Simulation summary

Task: estimate the LAK result for Li5F3Cl2 [R-3m] (at a pressure of 3 GPa).
Answer: calculated lowest direct bandgap 5.601 eV

Q: What does DFT-PBEsol give for AuSbSSe [R3m] (remark: doubtful: the gap is so narrow that the bands may be crossed or inverted)?
A: The calculated lowest direct bandgap is 1.348 eV.

Task: estimate the GFN1-xTB (tight binding) result for 8H-SiC (uniaxially strained by -4.5% along [0001]).
Answer: calculated lowest direct bandgap 2.834 eV
In experiments on unstrained SiC (3C, F-43m), the smallest direct gap is 5.8 eV (X5v-X1c critical point transition, assigned with band calculation, reflectivity).

Q: What does DFT-PBEsol give for ZrSiC2 [R3m]?
A: The calculated lowest direct bandgap is 0.970 eV.

Q: What does HSE06@PBE give for corundum-type In2O3 [R-3c] (-2.4% biaxial strain in the (0001) plane)?
A: The calculated lowest direct bandgap is 2.768 eV.
As measured, unstrained In2O3 (cubic, Ia-3) has a band gap of 2.8 eV (direct).

Q: What does DFT-PBE give for cubic BaZrO3 (at a pressure of 1.5 GPa)?
A: The calculated lowest direct bandgap is 3.411 eV.
Measurements on BaZrO3 (cubic perovskite, Pm-3m) at ambient pressure find a smallest direct gap of 5.3 eV (Γ-Γ).

Q: What does optB88-vdW give for the gallium titanium oxide Ga2TiO5 [C2/c] (uniaxially strained by -0.8% along [010])?
A: The calculated lowest direct bandgap is 2.503 eV.

Task: estimate the r2SCAN+rVV10 result for ordered Sc0.875In0.125N [Cmmm].
Answer: calculated lowest direct bandgap 0.546 eV

Q: What does DFT-PBE give for ScPb2TaO6 [P4/mmm]?
A: The calculated lowest direct bandgap is 2.095 eV.

Task: estimate the optB88-vdW result for Ca4PBiO [I4mm] (under biaxial strain of +0.5% in the (100) plane).
Answer: calculated lowest direct bandgap 1.239 eV

Q: What does DFT-PBE give for the sodium chloride NaCl (fixed NaBr cell)?
A: The calculated lowest direct bandgap is 4.421 eV.
Experiment gives unstrained NaCl (rock-salt, Fm-3m) a band gap of 8.5 eV (approximate).

Q: What does GW (G0W0@PBE) give for In2AlP2As [P3m1] (at a pressure of 2 GPa)?
A: The calculated lowest direct bandgap is 1.584 eV.

Task: estimate the DFT (r2SCAN) result for PbHgSSe [R3m] (remark: doubtful: the gap is so narrow that the bands may be crossed or inverted).
Answer: calculated lowest direct bandgap 0.975 eV

Task: estimate the GW (G0W0@PBE) result for the strontium titanium nitride SrTiN2 [P4/nmm] (at a pressure of 20 GPa).
Answer: calculated lowest direct bandgap 1.651 eV
In experiments on SrTiN2 (P4/nmm) at ambient pressure, the band gap is 1.63 eV (polycrystal, optical absorption edge).

Q: What does PBE0 give for ilmenite-type ZnSiO3?
A: The calculated lowest direct bandgap is 6.436 eV.

Q: What does HSE06@PBE give for WMo3Se6Te2 [P3m1]?
A: The calculated lowest direct bandgap is 1.604 eV.

Task: estimate the GW (G0W0@PBE) result for LaTaO4 [P-4m2].
Answer: calculated lowest direct bandgap 3.789 eV

Q: What does GW (G0W0@PBE) give for zinc-blende BSb?
A: The calculated lowest direct bandgap is 3.492 eV.

Q: What does DFT-PBE give for the barium zinc oxide BaZnO2 [P3121] (under biaxial strain of +1.5% in the (0001) plane)?
A: The calculated lowest direct bandgap is 2.253 eV.

Q: What does B3LYP give for HfTiSi2C4 [P3m1]?
A: The calculated lowest direct bandgap is 2.363 eV.

Task: estimate the DFT-PBEsol result for MgZnPI [P3m1] (at 4 GPa).
Answer: calculated lowest direct bandgap 0.941 eV

Task: estimate the HSE06@PBE result for MgCdSn2O6 [R3].
Answer: calculated lowest direct bandgap 3.231 eV

Q: What does PBE0+D3(BJ) give for the calcium strontium hafnium oxide CaSrHf2O6 [Pmm2]?
A: The calculated lowest direct bandgap is 6.471 eV.

Task: estimate the DFT (r2SCAN) result for the tin oxide SnO2 [Pbca].
Answer: calculated lowest direct bandgap 2.026 eV
Experiment gives SnO2 (P42/mnm) a band gap of 3.6 eV (300 K, optical).